Simulation summary

yttrium platinum silicide (Y2PtSi3) (P6/mmm), Zr_{Y} defect (next to 12 Si), 1 of 8 replaced | SCAN | D(E) averaged from about 0.4 eV below to about 0.4 eV above EF 0.284 states/eV per atom
Sn3TeSe3 (P21/m), neutral Se-on-Sn antisite (next to 4 Se and 2 Te), 28-atom cell, from the pure elements | BEEF-vdW (remark: doubtful: it includes the strain energy of another functional's geometry) | formation energy E_f 1.1 eV
ScBi4SbTe9 (Cm), Pb_{Bi} defect (site 3 of 4), 1 of 12 replaced | r2SCAN+rVV10+SOC (remark: doubtful: it includes the strain energy of another functional's geometry) | substitution energy 0.0 eV
intermetallic TaAuAg (110) surface (P4/nmm), 4.0 Å thick film | DFT (PBEsol) | D(E) averaged from about 0.2 eV below to about 0.2 eV above EF 0.639 states/eV per atom
intermetallic SrPdIn (P31m), V_{Sr}^0 defect, 27-atom supercell, elemental reference states | HSE06 hybrid DFT (remark: doubtful: it includes the strain energy of another functional's geometry) | formation energy E_f 2.3 eV
Hf2Nb2CN3 (P4/mmm), Zr_{Hf} defect (next to 6 N), 1 of 8 replaced | r2SCAN+SOC | D(E) averaged from about 0.4 eV below to about 0.4 eV above EF 0.403 states/eV per atom
calcium magnesium sulfide (Ca3MgS4) (Cmmm) | DFT-LDA | cell volume per atom 20 Å³/atom
Zn8Se3Te5 (P3m1) | HSE06 hybrid DFT | calculated widest gap in the density of states around EF 1.509 eV | calculated E_LUMO − E_HOMO 1.509 eV
ScSeCl (Pmmn), sheet, 3 layers | HSE06+D3 | E_vac − E_VBM 6.6 eV
pilsenite (Bi4Te3) | HSEsol+SOC | calculated E_LUMO − E_HOMO 0.000 eV
AlGa3Se4TeS (Pm) | HSE06 hybrid DFT | calculated band-gap energy 2.7 eV
barium scandium arsenide (BaScAs) (P4/nmm), (101)-oriented surface, 4.0 Å thick film | BEEF-vdW | vacuum work function 3.2 eV
intermetallic MgLaZn (P31m) | HSE06 hybrid DFT | D(E) averaged from about 0.4 eV below to about 0.4 eV above EF 0.733 states/eV per atom
ordered PbSe0.5Te0.5 (100) surface (Pmn2_1), 4.5 Å thick film | HSE06 hybrid DFT | E_vac − E_VBM 5.1 eV
YMnFeSi2 (I-4m2) | mBEEF | D(E) averaged from about 0.2 eV below to about 0.2 eV above EF 0.312 states/eV per atom | spin polarization near the Fermi level 12.53 % | maximum local spin moment 2.990 μ_B
SiGe3S4Se4 (P1) | rev-vdW-DF2 (remark: doubtful) | reciprocal of the direction-averaged inverse hole effective mass 1.192 m0
cobalt hafnium silicide (Co2HfSi2) (I4/mmm) | r2SCAN meta-GGA | D(E) averaged from about 0.4 eV below to about 0.4 eV above EF 0.475 states/eV per atom
intermetallic HfV6Ga6 (Immm) | HSE06 hybrid DFT | D(E) averaged from about 0.4 eV below to about 0.4 eV above EF 0.606 states/eV per atom
MnNi2Zn (Fm-3m), (110) surface, 4.0 Å film | r2SCAN meta-GGA | average nearest-neighbor distance 2.453 Å | film thickness measured between the outermost atomic centers 2.588 Å | shortest interatomic distance d_min 2.450 Å
rock-salt AgCl (Fm-3m), Co substituting for Ag, 1 in 16 | DFT (PBEsol) | total magnetic moment per cell 2.074 μ_B | maximum local spin moment 1.930 μ_B
Mg3Nb6O11 (P-3m1), Ca substituting for Mg (4-fold site), 1 in 6 | DFT (PBEsol) | calculated E_LUMO − E_HOMO 0.184 eV
intermetallic TiTaCu (100) surface (P4/nmm), 8.0 Å thick film | HSEsol | D(E) averaged from about 0.2 eV below to about 0.2 eV above EF 0.658 states/eV per atom
calcium cadmium arsenide (Ca2CdAs2) (Cmc2_1), V_{As}^0 defect (8-fold site), supercell of 30 atoms | DSH | calculated widest gap in the density of states around EF 0.730 eV | calculated E_LUMO − E_HOMO 0.404 eV | total magnetic moment per cell 1 μ_B | maximum local spin moment 0.092 μ_B; vs measured: undoped Ca2CdAs2 (Cmc21): band gap 1.0 eV (UV/vis absorption)
orthorhombic lanthanum yttriate (Pnma), Ta_{Y} defect, 1 of 8 replaced | DFT (PBEsol) | calculated widest gap in the density of states around EF 3.496 eV | calculated E_LUMO − E_HOMO 0.083 eV